DFT results

Calculations on RuCuZn2 (P4/mmm) with r²SCAN yield a mean atomic volume of 12.9 Å³/atom.
Calculations on CuHf$_{2}$Ge (P4/mmm, no. 123) with GGA-PBEsol yield a min. optical phonon freq. at Γ (imag. as negative) of 81.00 cm^-1.
With PET-OMAD-S (machine-learned potential), we obtain for Zr$_{4}$Ti$_{2}$B$_{3}$C (C2, no. 5) a formation enthalpy of -0.44 eV/atom.
Calculations on Si (elemental silicon) (Ia$\bar{3}$, no. 206) (+1% biaxial strain in the (111) plane) with PET-MAD-S 1.6 (machine-learned potential) yield a mean atomic volume of 18.6 Å³/atom. Measurements on unstrained Si (Ia-3) find a volume of 18.26 Å³/atom (diffraction).
With OFR2, we obtain for hexagonal Sb$_{2}$Te (+1.5% biaxial strain in the (10-10) plane) an average DOS within approximately ±0.2 eV of the Fermi level of 0.070 states/eV per atom.
Calculations on PbP$_{2}$O$_{6}$ (C2/m, no. 12) with GGA-PBEsol yield a mean atomic volume of 14.9 Å³/atom. Experiment gives PbP2O6 (P21/c) a volume of 13.91 Å³/atom (diffraction).
Calculations on Al$_{3}$In$_{2}$N$_{5}$ (R3m, no. 160) with DD-RSH-CAM yield a calculated direct band gap of 2.511 eV.
Calculations on Mg2WAu3 (P4/mmm) with WC yield an average DOS within approximately ±0.2 eV of the Fermi level of 0.446 states/eV per atom.
Calculations on AuRh$_{2}$Mg$_{3}$ (Cmmm, no. 65) with OFR2 yield an average DOS within approximately ±0.2 eV of the Fermi level of 0.247 states/eV per atom.
Calculations on Ca$_{2}$SnO$_{4}$ (dicalcium stannate) (Pbam, no. 55) with vdW-DF3-opt1 yield a mean atomic volume of 13.0 Å³/atom. In the lab, Ca2SnO4 (Pbam) shows a volume of 13.02 Å³/atom (diffraction).
With r²SCAN, we obtain for Cd$_{3}$MgS$_{4}$ (R3m, no. 160) (-4.5% biaxial strain in the (10-10) plane, other dimensions held) (remark: without LO-TO splitting) a top zone-centre optical mode of 410 cm^-1.
With r²SCAN+D4, we obtain for Hg$_{2}$Te$_{2}$Se$_{3}$S (Cm, no. 8) (remark: doubtful: it includes the strain energy of another functional's geometry) a formation enthalpy of -0.11 eV/atom.
Calculations on Na$_{3}$ClF$_{2}$ (P$\bar{3}$m1, no. 164) with LDA (remark: doubtful) yield a m$_{h}$* (harmonic average over directions) of 1.035 m_e.
With PET-MAD-S 1.6 (machine-learned potential), we obtain for AgKSbCl$_{6}$ (C2, no. 5) a formation enthalpy of -1.13 eV/atom.
Calculations on Mg3ZnO4 (C2/m) (+0.75% biaxial strain in the (100) plane) with PET-OMAD-S (machine-learned potential) yield a ΔE vs. the undeformed cell of 1.246 meV atom⁻¹ and an avg. in-plane stress (+ = tension) of 2.787 GPa.
With PET-OMAD-S (machine-learned potential), we obtain for CdRh2Al (Fm-3m) (on the lattice of CdRh2In) (remark: without LO-TO splitting) a top zone-centre optical mode of 211 cm^-1.